First-principles data

* RbBa2BiO5 in Immm: PBEsol+D3(BJ) computed electronic band gap 1.45 eV
* Ta₃AsP₂ in P6̄m2: mBEEF computed electronic band gap 0.00 eV
* monoclinic wolframite-type CuWO4 in P2/c, (010) surface, 16.6 Å film: HSE06 (remark: not the ground state) computed electronic band gap 2.83 eV [measured: bulk CuWO4 (P-1): band gap = 2.25 eV]
* Ir2CoZn, (110) film, about 8 Å thick, with Fe for the outermost Co: HSE06 computed electronic band gap 0.00 eV
* KAu3Sn3 in Pmmn, (100) surface, 11.6 Å film: HSE06 computed electronic band gap 0.00 eV
* RbLiZnO₂ in I4̄m2: r2SCAN+D3(BJ) computed electronic band gap 2.97 eV
* RhPt₄(101̄1) slab in R3̄m, 7.1 Å film: GGA-PBEsol computed electronic band gap 0.00 eV
* Ba₂AsH in P4/nmm: r²SCAN computed electronic band gap 1.01 eV
* Ca₂Cu₃Al in P6₃/mmc: HSE06 computed electronic band gap 0.00 eV
* PbCdSnTe₃(100) slab in Imm2, 8.8 Å film: HSE06 computed electronic band gap 0.59 eV
* La₄YGa₅(101) slab in P4/mmm, 7.2 Å film: HSE06 computed electronic band gap 0.00 eV
* Hf₂ZrTiSe₈ in P2, ultrathin sheet, 1 layer: HSE06+D3 computed electronic band gap 0.88 eV
* TaPdTe5 in Cmcm: HSE06+D3(BJ) computed electronic band gap 0.00 eV [measured: band gap = 0 eV (layered orthorhombic, metallic, no gap)]
* Sn₃Si₃N₈ in Cc: HSE06 computed electronic band gap 2.91 eV
* ZrAu(101) slab in P4/mmm, 9.8 Å film: LDA+SOC computed electronic band gap 0.00 eV
* Ba₃RaF₈ in Pm3̄m: HSE06 computed electronic band gap 8.31 eV
* SnS (tin(II) sulfide) in P4/nmm, (001) facet, 5.7 Å film: optB86b-vdW computed electronic band gap 1.26 eV [measured: bulk SnS (orthorhombic (GeS-type, Pnma)): band gap = 1.09 eV (single crystal, 300 K, optical absorption)]
* VPd₂Cu in P4/mmm: LDA computed electronic band gap 0.00 eV
* Mg₂Pd₃Zn₄ in C2/m: HSE06 computed electronic band gap 0.00 eV
* Sr₂CaAg₃ in P3̄m1: GGA-PBEsol computed electronic band gap 0.00 eV
* Ca₂SnSe₄(010) slab in Pbam, 11.7 Å film: HSE06 computed electronic band gap 1.37 eV
* Sc₄BBrCl₄(010) slab in C2/m, 3.6 Å film: HSE06 computed electronic band gap 0.89 eV
* WMoS₃Se in C2/m: r2SCAN+D3(BJ) computed electronic band gap 0.93 eV
* Bi₃SeS₃ in P2₁/m: HSE06 computed electronic band gap 0.00 eV